When BaMgAgBi in F-43m is calculated with TM, the energy of formation is -0.27 eV/atom. When GdGa$_3$O$_6$ in R3 is calculated with DFT (PBEsol), the volume is 10.7 Å³/atom. We ran vdW-DF-cx on TaNi2As2 in P-3m1 and found that its density of states within about 0.2 eV of the Fermi level is 0.455 states/eV per atom. We ran DFT (PBEsol) on CoNi$_3$Cu$_2$Sn$_2$ in Fmmm (at 3 GPa) (remark: without LO-TO splitting) and found that its top optical phonon is 280 cm-1. When IrPdSi in F$\bar{4}$3m is calculated with DFT (r2SCAN), the energy of formation is -0.64 eV/atom. Experiment gives unstrained MoSe2 (P63/mmc) a smallest direct gap of 1.47 eV (single crystal, optical absorption). We ran B1WC on 3R-MoSe2 in R3m (-0.75% uniaxial strain along [11-20]) and found that its calculated smallest direct gap is 2.284 eV. We ran hybrid DFT (HSE06) on LuZr2NbO8 in I-4 and found that its calculated band gap is 4.95 eV. We ran DFT (r2SCAN) on MgCdZn2S4 in Cm and found that its mean distance from S to its 4 nearest neighbours is 2.418 Å. We ran DFT (PBEsol) on LuYRu$_2$Si$_2$ in P4mm and found that its energy of formation is -0.84 eV/atom. We ran hybrid DFT (HSE06) on VPdAl2 in P4/mmm and found that its energy of formation is -0.58 eV/atom. When Y$_2$Co$_4$SiGeAs$_2$ in Amm2 is calculated with PET-OMat-S (machine-learned potential), the shear modulus (Hill average) is 57.87 GPa, the Young's modulus (Hill average) is 150.5 GPa, the highest zone-centre vibration of the computed cell is 383.4 cm⁻¹, the energy of mixing from YCo2SiAs and YCo2GeAs in the I4mm structure is 0.342 meV/atom, the Poisson's ratio (Hill average) is 0.300 and the longitudinal speed of sound in a polycrystal is 5.340 km/s. We ran DFT (LDA) on CdAu$_2$F$_8$ in C2/m (remark: doubtful) and found that its mean electron mass is 1.45 m_e. Measurements on unstrained YSF (hexagonal β, P63/mmc) find a density of 3.97 g/cm³ (X-ray density). When YSF in Pnma (-2% biaxial strain in the (001) plane) is calculated with DFT (r2SCAN), the lattice constant a is 11.22 Å, the lattice constant b is 3.941 Å, the lattice constant c is 5.392 Å, the density is 3.900 g/cm³, the mean distance to the nearest neighbour is 2.408 Å and the shortest distance from S to its first shell of neighbours is 2.711 Å. We ran DFT (PBEsol) on Cs$_2$SI$_2$Cl$_2$Br$_2$ in Fmmm (remark: doubtful) and found that its mean electronic relative permittivity is 10.36 and its long-wavelength refractive index (mean over directions) is 3.218. Experimentally, unstrained GeTe (Fm-3m) has a volume of 26.81 Å³/atom (diffraction). We ran DFT (PBEsol) on rhombohedral GeTe (+0.5% biaxial strain in the (0001) plane) and found that its volume is 26.3 Å³/atom. When BAlPSb in R3m is calculated with DFT (PBEsol), the volume is 19.3 Å³/atom. When AgCuBi in C2/m is calculated with DFT (PBEsol), the lowest optical phonon at the zone centre (negative if imaginary) is 50.02 cm⁻¹. We ran DFT (LDA) on Sc$_2$HfCu$_2$ in P$\bar{3}$m1 (on the lattice of Sc2HfIr2) and found that its calculated band gap is 0.00 eV. We ran vdW-DF on NbMn in Pm$\bar{3}$m and found that its volume is 14.9 Å³/atom. When 2H-NbS$_2$ (+1.2% biaxial strain in the (0001) plane) is calculated with rVV10, the lowest optical phonon at the zone centre (negative if imaginary) is 32.57 cm⁻¹. We ran PBE0 on Pb4CdSTe4 in R3m and found that its volume is 31.5 Å³/atom. We ran rSCAN on Al$_3$BN$_2$As$_2$ in Cm (remark: doubtful: it includes the strain energy of another functional's geometry) and found that its energy of formation is -0.68 eV/atom. When RhCu$_2$Ga in P4/mmm is calculated with hybrid DFT (HSE06), the density of states within about 0.2 eV of the Fermi level is 0.165 states/eV per atom and the mean Fermi velocity is 8.601 10⁵ m/s. We ran hybrid DFT (HSE06) on Pt3S8 in R-3 and found that its calculated band gap is 0.00 eV.